## cubic cadmium(II) sulfide [F-43m, #216], constrained to the CdSe lattice
RPBE results
Voigt–Reuss–Hill shear modulus: 15.68 GPa
Hill-averaged Young's modulus: 37.53 GPa
single-crystal elastic constant C44: 19.47 GPa
transverse elastic wave velocity in the polycrystal: 2.035 km/s
Debye temperature from elastic constants: 211.3 K
experiment: unstrained CdS (P63mc): Young's modulus = 42 GPa; unstrained CdS (hexagonal, P63mc): shear modulus = 15 GPa (293 K, polycrystal average from single-crystal data); unstrained CdS (hexagonal, class 6mm, P63mc): transverse speed of sound = 1800 m/s (piezoelectrically stiffened shear mode v4D); unstrained CdS (wurtzite, P63mc): Debye temperature = 219 K (0 K)

## τ-manganese aluminum
r2SCAN meta-GGA results
N(E) within ~0.2 eV of EF: 0.513 states/eV per atom
average vF: 4.896 10⁵ m/s
degree of spin polarisation around EF: -47.54 %
maximum site-projected spin moment: 2.739 μB
experiment: MnAl (τ, P4/mmm): ordered moment = 1.94 μB (for Mn)

## tetragonal Al2 Ga1 N4 Y1 [P-42m, #111]
PET-OMAD-S (machine-learned potential) results
Voigt–Reuss–Hill shear modulus: 47.60 GPa
Hill-averaged Young's modulus: 130.2 GPa
single-crystal elastic constant C11: 208.2 GPa
single-crystal elastic constant C12: 140.6 GPa
single-crystal elastic constant C13: 139.2 GPa
single-crystal elastic constant C33: 215.1 GPa

## trigonal Co3 Ge4 Ni4 [P3m1, #156]
r2SCAN meta-GGA results
remark: doubtful: it includes the strain energy of another functional's geometry
ΔEf: -0.07 eV per atom

## orthorhombic Al7 Nb3 Ru2 [Fmmm, #69]
DFT (PBE) results
N(E) within ~0.4 eV of EF: 0.683 states/eV per atom

## tetragonal As2 Pt2 Sr1 [P4/nmm, #129], +1.5% isotropic strain within the (001) plane
DFT (PBEsol) results
strain along the (001) plane normal: -1.776 %

## rhombohedral Al1 Ga1 Lu2 O6 [R3, #146], constrained to the In2GaAlO6 lattice
DFT (PBEsol) results
remark: doubtful
calculated smallest direct gap: 3.950 eV

## InGaO3 [R32]
r2SCAN meta-GGA results
volume per atom: 11.1 Å3/atom
experiment: InGaO3 (P63/mmc): volume = 11.42 Å³/atom (diffraction)

## rock-salt NbC [Fm-3m]
PET-OMAD-S (machine-learned potential) results
volume per atom: 11.0 Å3/atom
experiment: volume = 11.16 Å³/atom (diffraction)

## cubic Al3 In1 P4 [P-43m, #215]
DFT-LDA results
directionally averaged hole effective mass (harmonic mean): 0.357 m₀

## rhombohedral Pt1 Te1 [R-3m, #166], -2% isotropic strain within the (0001) plane
PBE+D3(BJ) results
N(E) within ~0.2 eV of EF: 0.481 states/eV per atom
average vF: 8.135 10⁵ m/s
E(ε) − E(0): 8.346 meV atom⁻¹
average in-plane normal stress (+ tensile, − compressive): -2.919 GPa

## orthorhombic As3 Ga1 In2 [Imm2, #44], -1% isotropic strain within the (001) plane
DFT (PBE) results
longest center-to-vertex distance in the As coordination polyhedron: 2.664 Å
strain along the (001) plane normal: 0.986 %

## NiPt [P3m1], -1.6% biaxial strain in the (11-20) plane
PET-OMat-S (machine-learned potential) results
E(ε) − E(0): 7.627 meV atom⁻¹
average in-plane normal stress (+ tensile, − compressive): -5.614 GPa

## tetragonal Ca2 F8 Sn1 Sr1 [P4mm, #99]
PBE+D3(BJ) results
directionally averaged hole effective mass (harmonic mean): 1.702 m₀

## rhombohedral F3 Hg1 Zn1 [R-3c, #167]
DFT (PBEsol) results
lowest Γ-point phonon frequency excluding acoustic modes (imaginary reported as negative): -26.39 cm-1

## cubic bismuth monotelluride [Fm-3m, #225], +0.5% isotropic strain within the (110) plane
PET-OMAD-S (machine-learned potential) results
lowest Γ-point phonon frequency excluding acoustic modes (imaginary reported as negative): 104.5 cm-1

## orthorhombic scandium niobate [Cmmm, #65], (010) in-plane biaxial strain of +2.4%, no out-of-plane cell relaxation
DFT (PBE) results
effective mass of electrons: 0.89 m₀

## rhombohedral Se1 Te1 W1 [R3m, #160]
PBE0@PBE results
calculated smallest direct gap: 2.604 eV

## cubic trititanium aluminide [Fm-3m, #225]
DFT-LDA results
net magnetization: 0.21 μ_B/atom

## Cl3 Cr2 F3, atomically thin sheet
DFT (PBEsol) results
net magnetization: 0.75 μ_B/atom

## WHfS2Se2 [P3m1]
PBE+D3(BJ) results
calculated band gap: 0.00 eV

## monoclinic O8 Si3 Sn1 [C2, #5], -1.2% isotropic strain within the (001) plane
HSE06@PBE results
calculated smallest direct gap: 5.404 eV

## hexagonal Cl1 N1 Na2 [P-6m2, #187]
PET-MAD-S 1.6 (machine-learned potential) results
single-crystal elastic constant C11: 25.03 GPa
single-crystal elastic constant C12: 37.11 GPa
single-crystal elastic constant C13: 4.46 GPa
single-crystal elastic constant C33: 58.87 GPa
single-crystal elastic constant C44: 9.83 GPa

## trigonal B1 In1 N1 P1 [P3m1, #156]
DFT-LDA results
lowest Γ-point phonon frequency excluding acoustic modes (imaginary reported as negative): -65.32 cm-1